DFT results

Crystal; Symmetry; experimental value; Theory; Calculated bandgap [eV]
RuGe; P63/mmc; RuGe (B20 cubic, P213): band gap = 0.15 eV (ceramic, electrical resistivity); HSE06; 0.0